First-principles data

crystal & symmetry & system & theory & result & experimental value \\
\hline
Ni1 Pd2 Te2 & Ibam, no. 72 & - & r2SCAN & energy of formation -0.30 eV/atom & - \\
Cl1 Ge1 & P6₃/mmc, no. 194 & - & vdW-DF3-opt2 & volume 31.1 Å³/atom & - \\
Ba3 Mo1 O7 Zn1 & Cmcm, no. 63 & - & HSE06 & computed band gap 3.19 eV & - \\
Ca2 N3 V1 & P1̄, no. 2 & - & G0W0 with spin-orbit coupling & computed band gap 2.59 eV & - \\
Li1 Na1 Pd1 Te2 & Cmc2₁, no. 36 & - & HSE06 & computed least direct gap 1.56 eV & - \\
Ba1 Co1 H8 Mg2 & Pmmm, no. 47 & - & r2SCAN & energy of formation -0.37 eV/atom & - \\
Mg1 P2 Sn2 & R3̄m, no. 166 & - & HSE06+D3 & volume 21.0 Å³/atom & - \\
lead hafnium oxide & Amm2, no. 38 & - & r2SCAN with spin-orbit coupling & share of the conduction edge's spins on one axis in r2SCAN 50 %; valley splitting of the valence edge in r2SCAN 0.000 meV & - \\
Bi2 Pt3 Se6 & P3m1, no. 156 & - & r2SCAN & density 8.78 g/cm³; energy above competing phases 61 meV/atom; cohesive energy 3.71 eV/atom & - \\
KNaLi2(CO3)2 & P-3 & - & r2SCAN+rVV10 & volume 12.1 Å³/atom & - \\
cadmium mercury tetrathiocyanate & I4̄, no. 82 & start: r²SCAN & GW (G0W0@r2SCAN) & computed band gap 4.51 eV & band gap 3.27 eV \\
LiNH2 & P2/c & - & r2SCAN+rVV10 & energy of formation -0.57 eV/atom & LiNH2 (I-4): formation enthalpy -186.3 kJ/mol (powder) \\
Br2 F2 Ga1 Tl1 & P4/mmm, no. 123 & - & r2SCAN & computed least direct gap 3.47 eV & - \\
As1 Sc1 Te1 & P4/nmm, no. 129 & - & PBEsol & phonon-limited resistivity at 300 K 30.4 μΩ cm & - \\
H1 Ru3 Ta1 & Pm3̄m, no. 221 & - & PBEsol with the coupling to phonons & Sommerfeld coefficient γ 15.41 mJ/(mol K²) & - \\
Se1 Tl7 & P4/mmm, no. 123 & - & r2SCAN & energy of formation -0.11 eV/atom & - \\